First-principles data

Experimentally, RhSe2 (Pa-3) has a = 6.002 Å (pyrite). pyrite-type rhodium diselenide was studied in PBE0, where its lattice constant a equals 6.014 Å.

Within r2SCANh, LuCo3 (space group R-3m) is found to have a volume of 14.4 Å³/atom.

pyrite-type manganese diselenide was studied in MS2, where its calculated band gap equals 0.61 eV.

BaSm2CuO5 (space group Pnma) was studied in PBE+D3, where its electronic permittivity equals 6.71.

Experimentally, Li2O (Fm-3m) has a volume of 8.18 Å³/atom (diffraction). α-lithia was studied in r2SCAN+D4, where its volume equals 7.9 Å³/atom.

When (NH4)6Sb4(SO4)3F12 (P3) is measured, a = 17.104, c = 7.543 Å (trigonal, single crystal, 298 K, X-ray diffraction). (NH4)6Sb4(SO4)3F12 (space group P3) was studied in PBE0 (remark: it relaxed far from the starting structure), where its lattice constant a equals 17.395 Å and its lattice constant c equals 7.602 Å.

Within r2SCAN+D3, zinc-blende beryllium selenide (space group F-43m) is found to have an energy of formation of -0.93 eV/atom.

Within mBJ, NaSmP2S6 (space group P21/c) (on the r2SCAN structure) (remark: 4f levels left out) is found to have a calculated band gap of 3.51 eV.

Experimentally, CuCrO2 (R-3m) has a smallest direct gap of 3.24 eV (powder, 295 K, diffuse reflectance). Within B3LYP, cuprous chromite (space group R-3m) is found to have a calculated least direct gap of 3.85 eV.

In experiments on InP (F-43m), the band gap is 1.35 eV (sphalerite, at Γ). zinc-blende InP (space group F-43m) was studied in DFT-HSE06, where its calculated least direct gap equals 1.36 eV.

Within rev-vdW-DF2, B1 cesium hydride is found to have an elastic constant C33 of 27.0 GPa, an elastic constant C44 of 5.0 GPa and an elastic constant C66 of 5.0 GPa.

In experiments on TlBr (Pm-3m), the smallest direct gap is 3.05 eV (optical). B2 thallous bromide (on the r2SCAN+rVV10 structure) was studied in B3LYP, where its calculated least direct gap equals 2.97 eV.